Li2GeF6 [P42/mnm]
functional: DFT (PBE)
formation energy from the elements: -2.72 eV atom⁻¹

AgCuB2S4 [I-4]
functional: HSEsol
net magnetization: 0.00 μ_B/atom

RbCr2F6 [P212121]
functional: r²SCAN+U
calculated smallest direct gap: 2.09 eV

Sr2Ni3Sb2O12 [P312]
functional: r2SCAN meta-GGA
remark: the magnetic order is undecided
maximum on-site magnetic moment: 1.63 Bohr magnetons
magnetization: 0.00 T
magnetic energy difference ΔE = E_other − EFM (lowest-energy other order): -2 meV per magnetic atom

Na6Mn5Te8 [C2]
functional: r2SCAN meta-GGA
mass density: 4.12 g/cm3
cohesive energy: 3.01 eV atom⁻¹

LaRh2Cu3 [P6/mmm]
functional: r2SCAN meta-GGA
net magnetization: 0.00 μ_B/atom

A15 Nb3Ge
functional: r2SCAN meta-GGA
remark: the magnetic order is undecided
maximum on-site magnetic moment: 0.09 Bohr magnetons
magnetization: 0.09 T
magnitude of the spin polarization at the Fermi level: 9 %
magnetic energy difference ΔE = E_other − EFM (lowest-energy other order): 1 meV per magnetic atom

Fe5N4 [R3m]
functional: r2SCAN meta-GGA
mass density: 5.60 g/cm3
cohesive energy: 4.66 eV atom⁻¹

wurtz-stannite Cu2MgSiS4
functional: r²SCAN+rVV10
average volume per atom: 18.4 Å³ per atom
lab value: volume = 18.83 Å³/atom (293 K, diffraction)

BaBiTeS2 [P2_1/c]
functional: r²SCAN+rVV10
mass density: 5.85 g/cm3
energy relative to competing phases: 44 meV atom⁻¹
cohesive energy: 3.85 eV atom⁻¹
D(EF): 0.24 per eV per atom

BaFe2N3 [Cmc2_1]
functional: r2SCAN meta-GGA
remark: the magnetic order is undecided
net magnetization: 0.17 μ_B/atom

CsMgP [P4/nmm]
functional: HSE06 hybrid DFT
average volume per atom: 29.3 Å³ per atom

LiMn2Ge2 [I4/mmm]
functional: r2SCAN meta-GGA
formation energy from the elements: -0.16 eV atom⁻¹

Li8IrO6 [R-3]
functional: r2SCAN meta-GGA
first-step gravimetric O2 capacity: 14.0 %
first-step gravimetric CO2 capacity: 38.4 %

RhOF [P4_2/m], gap: HSE06, wavelength: 589, thickness: 500
functional: r²SCAN with independent particles and HSE06's gap, where absorption reaches 1 per μm
remark: by direct transitions alone, 0.31 eV above the indirect gap
absorption onset (α = 1 μm⁻¹): 2.21 eV

Be2ScF7 [C2]
functional: PBE0
calculated bandgap energy: 10.21 eV